Computed values

compound; space group; case; theory; remark; result; experimental value
GaPb2BiO6; Fm-3m; lattice fixed to that of ScPb2BiO6; DFT-PBE; doubtful; density of electronic states g(E) within roughly 0.2 eV on either side of the Fermi level 0.140 states/eV per atom; -
GeSi5; P3m1; -; DFT-PBEsol; -; atomic volume 20.6 Å³/atom; -
CuAlCr4S8; F-43m; -0.75% biaxial strain in the (001) plane; DFT (r2SCAN); -; maximum atom-resolved spin moment 2.750 μB; unstrained CuAlCr4S8 (F-43m): ordered moment = 2.2 μB (for Cr, 2 K, powder neutron diffraction)
TiIn; R-3m; -; DFT (r2SCAN); -; atomic volume 19.8 Å³/atom; -
rutile tin dioxide; -; (110) in-plane biaxial strain of -1.2%; DFT-PBEsol; -; "strain energy E_s 5.789 meV atom⁻¹; mean biaxial stress (tension positive) -6.539 GPa"; -
SnSi4C5; R3m; (0001) in-plane biaxial strain of +0.5%; GFN1-xTB (tight binding); -; "direction-averaged hole mass m_h (harmonic mean) 1.177 m₀; strain energy E_s 0.874 meV atom⁻¹; mean biaxial stress (tension positive) 2.392 GPa"; -
body-centered cubic sodium; -; -; DFT-PBEsol; -; "elastic stiffness c44 6.37 GPa; polycrystalline Poisson's ratio ν (Hill average) 0.345"; C44 = 4.19 GPa (cubic, single crystal, 299 K), Poisson's ratio = 0.32 (bcc, polycrystal, derived from measured elastic moduli)
Sr2MnNiO6; P4/mmm; -; SevenNet-l3i5 (machine-learned potential); -; minimum optical phonon frequency ω_min at the Γ point (imaginary modes negative) 94.94 1/cm; -
HfTaN; Pmn2_1; Pmn21 ordered phase, 42% dissimilar pairs; optB88-vdW; doubtful: it includes the strain energy of another functional's geometry; E − E(Pm order, 50% unlike pairs) 6.470 meV atom⁻¹; -
Pt2Co2SiGe3; Pm; -; AM05; doubtful: it includes the strain energy of another functional's geometry; ΔH_f -0.52 eV/atom; -
wurtzite GaAs; P63mc; -; GW (G0W0 from PBE); -; theoretical energy gap 0.84 eV; GaAs (zincblende, F-43m): band gap = 1.42 eV (298 K)
MnGeO3; R3c; -; HSEsol; not the ground state; magnetic moment per atom 1.00 μ_B/atom; -
LiLaVAs2; Pmmm; magnetic moments reversed on every other (001) plane; WC; doubtful: it includes the strain energy of another functional's geometry; energy relative to the ferromagnetically initialized configuration 27.26 meV per V atom; -
InCrO3; R3c; -; DFT-PBE; -; "cell parameter a 5.307 Å; unit-cell edge length c 13.88 Å; mass density 6.323 g/cc; mean NN distance 2.021 Å; shortest Cr nearest-neighbour distance 1.993 Å; maximum distance from Cr to its first-shell neighbors 2.063 Å"; -
full-Heusler TaFe2Al; Fm-3m; -; DFT-PBE; -; theoretical E_g (direct) 0.313 eV; -
Sn2GeSi; Pmm2; (001) in-plane biaxial strain of -1%; PET-OMat-S (machine-learned potential); without LO-TO splitting; highest Γ-point phonon frequency 327 1/cm; -
CaGa4O7; C2/c; -2% [001] uniaxial strain; DFT-PBE; -; atomic volume 14.0 Å³/atom; unstrained CaGa4O7 (C2/c): volume = 13.36 Å³/atom (diffraction)
Se5S; P1; -; GLLB-SC; doubtful; direction-averaged hole mass m_h (harmonic mean) 0.445 m₀; -
Ge9Si7; Pm; +2.4% biaxial strain in the (100) plane, other dimensions held; GFN1-xTB (tight binding); -; "strain energy E_s 13.90 meV atom⁻¹; mean biaxial stress (tension positive) 3.722 GPa"; -
Ge2Si; Imm2; 2 GPa; DFT-PBEsol; without LO-TO splitting; highest Γ-point phonon frequency 413 1/cm; -
TaW2MoC4; Amm2; -; DFT (r2SCAN); -; atomic volume 10.7 Å³/atom; -
Cd4SSeTe2; Pm; +0.5% [010] uniaxial strain; Stillinger-Weber (force field); -; "strain energy E_s 0.147 meV atom⁻¹; longitudinal stress in uniaxial tension (+) or compression (−) 0.329 GPa"; -
Mo4S7Se; Pm; (001) in-plane biaxial strain of -1.5%; GFN1-xTB (tight binding); doubtful: it relaxed to a cell whose proportions differ from the given one's by over 8%; theoretical E_g (direct) 1.279 eV; -
BaSrCr2O6; Fm-3m; -; PET-OMat-S (machine-learned potential); "not the ground state; without LO-TO splitting"; highest Γ-point phonon frequency 662 1/cm; -